* Cu2Ni3O5 (copper nickel oxide) (R-3m): r2SCAN calculated density 6.99 g/cc, E_hull (compound itself excluded from the hull) 75 meV/atom, cohesive energy 4.53 eV per atom, total density of states (TDOS) at E_F 0.18 per eV per atom
* ThIrSn (P-62m): r2SCAN net magnetic moment μ 0.0 μB per atom
* CsCu2I3 (F-43m): r²SCAN+rVV10 net magnetic moment μ 0.0 μB per atom
* cubic SrTiO3 (Pm-3m), no spin: PBE enthalpy of formation -3.1 eV per atom; vs experiment: SrTiO3 (Pm-3m): formation enthalpy -1671 kJ/mol, or -3.463 eV/atom (298 K, Kubaschewski's thermochemical tables)